Simulation summary

Formula  Symmetry  System  Functional  Result  experimental value
Ag5PS4  Cmc21  -  SevenNet-0 (machine-learned potential)  bulk modulus 19 GPa  -
alpha-SnSe  Pnma  sheet, 2 layers  LDA  calculated band gap 0.60 eV  SnSe (alpha phase, Pnma): band gap 1.4 eV (few layers, film, 6 layers, 4.2 K, scanning tunneling spectroscopy)